First-principles data

We ran SOGGA11-X on LiSi2P3 [Imm2] (+1.5% shear strain between [001] and [100]) and found that its computed smallest direct gap is 2.623 eV, its energy relative to the unstrained cell is 0.730 meV/atom and its shear stress is 0.820 GPa.
When ordered VGe0.25Sn0.75 [P-43m, #215] is calculated with AM05 (remark: not the ground state; doubtful: it includes the strain energy of another functional's geometry), the energy of formation is 1.38 eV per atom.
We ran DFT-r2SCAN on CoCuAg8 [Cmmm] (remark: not the ground state; without LO-TO splitting) and found that its top optical phonon is 201 cm⁻¹.
When calcite-type magnesium carbonate (-4.5% uniaxial strain along [1-100]) is calculated with DFT-PBEsol, the energy relative to the unstrained cell is 13.49 meV/atom and the uniaxial stress, positive in tension is -10.09 GPa.
When VCoGe [P63/mmc] (-2.4% biaxial strain in the (0001) plane) is calculated with DFT-r2SCAN (remark: doubtful: the average over energy may be far from the value at the Fermi level itself, and can even change the other way), the density of states within about 0.2 eV of the Fermi level is 0.942 states/eV per atom.
When SrCa2PbTeSe3 [Pm] is calculated with GW (G₀W₀@PBEsol), the computed band gap is 2.84 eV.
We ran GFN1-xTB (tight binding) on hexagonal close-packed titanium (-2.4% biaxial strain in the (10-10) plane) and found that its volume is 17.8 Å³ per atom. Experiment gives unstrained Ti (P63/mmc) a volume of 17.66 Å³/atom (diffraction).
We ran PBEsol+DMFT on nickel disulfide (NiS2) [Pnnm, #58] and found that its largest lasting moment of a d shell in the paramagnet is 0.437 μB, its largest instantaneous moment of a d shell is 1.123 μB and its mass enhancement of the quasiparticles is 1.822.
When Ga2Al2PAs3 [Fmm2] is calculated with DFT-PBEsol (remark: doubtful), the static permittivity is 13.0.
When ScBi3Se6 [R3m] is calculated with rVV10, the volume is 28.7 Å³ per atom.
When ordered SrCaCdAsSb0.5P0.5 [Cm, #8] is calculated with DFT-PBEsol, the hole mass (harmonic mean over directions) is 0.223 m_e, the shear modulus (Hill average) is 26.61 GPa, the Young's modulus (Hill average) is 66.29 GPa, the highest zone-centre vibration of the computed cell is 243.6 cm⁻¹, the energy of mixing from SrCaCdAsSb and SrCaCdAsP in the Cmc21 structure is 13.35 meV/atom and the Poisson's ratio (Hill average) is 0.246.
We ran PBEsol+D3 on rubidium hydrosulfide (RbHS) [P2_1/m, #11] and found that its computed band gap is 3.15 eV.